Simulation summary

r²SCAN run on fluorite TiO2 in Fm-3m (remark: doubtful: it includes the strain energy of another functional's geometry) finished: formation energy from the elements = -3.09 eV/atom; vs measured: TiO2 (phase not stated): formation enthalpy -226 kcal/mol (298 K)
GGA-PBEsol run on LaMnFeGe2 in I-4m2 (remark: doubtful) finished: density of electronic states g(E) within roughly 0.2 eV on either side of the Fermi level = 0.501 states/eV per atom, spin polarisation of the electronic states near the Fermi level = 16.87 %
GGA-PBEsol run on GeSi4 in R3m, +1.5% uniaxial strain along [11-20] (remark: doubtful: the gap is so narrow that the bands may be inverted) finished: electron effective mass m* = 0.28 m0
GGA-PBEsol run on β-germanium telluride finished: mean atomic volume = 25.7 Å³ per atom; vs measured: volume 27.16 Å³/atom (diffraction)
r²SCAN run on cubic C1 N3 V4 in Pm-3m, at 7.5 GPa finished: bulk modulus K = 366 GPa
LDA run on monoclinic Pd1 Pt2 Si4 Ti1 in Pm, -4.5% (001) biaxial strain finished: mean atomic volume = 14.1 Å³ per atom
SCAN run on CaTi2Ga2 in P4/nmm, on the lattice of CaTi2Pb2 (remark: doubtful) finished: density of electronic states g(E) within roughly 0.2 eV on either side of the Fermi level = 0.943 states/eV per atom, spin polarisation of the electronic states near the Fermi level = 38.68 %
GGA-PBE run on tetragonal Hg1 S4 Si1 Zn1 in I-4 finished: c13 = 32.98 GPa, c33 = 56.40 GPa, c44 = 28.61 GPa
r²SCAN run on cubic ordered Sr0.5Ca0.5Hf0.5Zr0.5O3 in F-43m finished: formation energy from the elements = -3.59 eV/atom
LDA run on Zn3S2Se in P3m1, -1.2% biaxial strain in the (11-20) plane finished: electron effective mass m* = 0.13 m0
SCAN run on cubic Fe1 O6 Sr2 Ti1 in Fm-3m, +1.5% uniaxial deformation along [110] (remark: doubtful: the run may have ended in a false, metastable or unconverged electronic or spin state) finished: density of electronic states g(E) within roughly 0.2 eV on either side of the Fermi level = 0.309 states/eV per atom, spin polarisation of the electronic states near the Fermi level = -100 %, largest atomic spin magnetic moment = 1.614 Bohr magnetons
PET-OMAD-S (machine-learned potential) run on rhombohedral ordered In0.5Ga0.5P0.5Sb0.5 in R3m, -1.5% biaxial strain in (0001), no Poisson relaxation finished: lowest optical phonon frequency at Γ (imaginary shown as negative) = 31.31 cm⁻¹
LAK run on hexagonal Mo1 Re1 Te4 in P-6m2 finished: magnetic moment = 0.17 μ_B/atom
GGA-PBEsol run on chalcopyrite silver gallium selenide finished: Voigt–Reuss–Hill shear modulus = 18.66 GPa, modulus of elasticity (Hill average) = 50.77 GPa, c11 = 79.51 GPa, c12 = 53.90 GPa, c13 = 52.39 GPa; vs measured: C11 80.1 GPa (inelastic neutron scattering), C12 51.6 GPa (inelastic neutron scattering), C13 52.6 GPa (inelastic neutron scattering)
r²SCAN run on HfTa4NbC6 in P3m1, +2.4% uniaxial strain along [11-20] finished: calculated electronic band gap = 0.00 eV
r²SCAN run on L12 PtAu3, under uniaxial strain of +1% in the [111] direction, other dimensions fixed finished: avg. NN distance r_NN = 2.883 Å, smallest first-neighbour distance of platinum = 2.883 Å, maximum distance from Pt to its first-shell neighbors = 2.902 Å
GGA-PBEsol run on hexagonal ordered Hf0.5Zr0.5N in P-6m2 finished: density of electronic states g(E) within roughly 0.4 eV on either side of the Fermi level = 0.262 states/eV per atom
r²SCAN run on wurtzite gallium nitride, same cell size and shape as AlN finished: calculated electronic band gap = 2.99 eV; vs measured: unstrained GaN (hexagonal, P63mc): band gap 3.4 eV
GGA-PBE run on hexagonal Ag1 Co2 Cu1 in P-6m2 finished: formation energy from the elements = 0.35 eV/atom
PBE+D3(BJ) run on InGa3Se4 in P3m1 finished: length of lattice vector a = 3.834 Å, cell length c = 16.05 Å, crystallographic density D_x = 5.200 g cm⁻³, avg. NN distance r_NN = 2.514 Å
GGA-PBEsol run on Sc2Y2Al3N7 in Cm finished: electron effective mass m* = 0.40 m0
r²SCAN run on cubic Ag2 Al1 Mg1 in Fm-3m finished: density of electronic states g(E) within roughly 0.2 eV on either side of the Fermi level = 0.194 states/eV per atom, average Fermi velocity = 14.07 10⁵ m/s, Voigt–Reuss–Hill shear modulus = 37.77 GPa, modulus of elasticity (Hill average) = 99.70 GPa, c11 = 113.1 GPa, c12 = 81.81 GPa
LDA run on LaNdO3 in P3m1, -0.8% biaxial strain in the (0001) plane finished: mean atomic volume = 14.8 Å³ per atom
PET-MAD-S 1.6 (machine-learned potential) run on rhombohedral ordered Sc0.5In0.5N in R-3m (remark: without LO-TO splitting) finished: highest-frequency Γ mode without LO–TO splitting = 606 cm⁻¹
GGA-PBE run on orthorhombic O9 Ru2 Sr3 Ti1 in Cmmm finished: mean atomic volume = 12.4 Å³ per atom
PBE+U run on cubic Bi1 Mn6 O8 in Fm-3m finished: mean atomic volume = 16.0 Å³ per atom
GGA-PBE run on rhombohedral Hf1 Ta1 V4 in R-3m, -3% (11-20) biaxial strain finished: strain energy = 10.21 meV atom⁻¹, mean biaxial stress (tension positive) = -4.559 GPa
HSE06 run on tetragonal Al1 La2 O6 Sc1 in I4/m, +1.6% (001) biaxial strain finished: calculated E_g^dir = 5.133 eV
r2SCAN0 run on trigonal Bi2 La1 Li3 in P-3m1, -2% (0001) biaxial strain finished: calculated electronic band gap = 1.04 eV
MACE-MPA-0 (machine-learned potential) run on tetragonal Hg1 Li6 O4 in P42/nmc (remark: doubtful: the cell is unstable against strain in DFT) finished: Voigt–Reuss–Hill shear modulus = 27.80 GPa, modulus of elasticity (Hill average) = 74.18 GPa, c11 = 113.1 GPa, c12 = 72.15 GPa, c13 = 37.42 GPa, c33 = 150.4 GPa
MACE-MPA-0 (machine-learned potential) run on rhombohedral ordered Hg0.5Zn0.5S in R3m, same cell size and shape as CdZnS2 finished: c44 = 18.57 GPa, Poisson's ratio (Hill) = 0.347, longitudinal sound velocity v_l (polycrystalline) = 3.909 km/s, polycrystalline shear wave velocity = 1.890 km/s, θ_D^el = 222.0 K
LDA run on orthorhombic Si4 Ta1 Ti1 W2 in Pmm2 finished: crystallographic density D_x = 10.10 g cm⁻³, avg. NN distance r_NN = 2.546 Å, length of lattice vector a = 2.961 Å, b lattice parameter = 7.695 Å, cell length c = 5.112 Å, mean distance between the tantalum site and the 12 closest atoms = 2.789 Å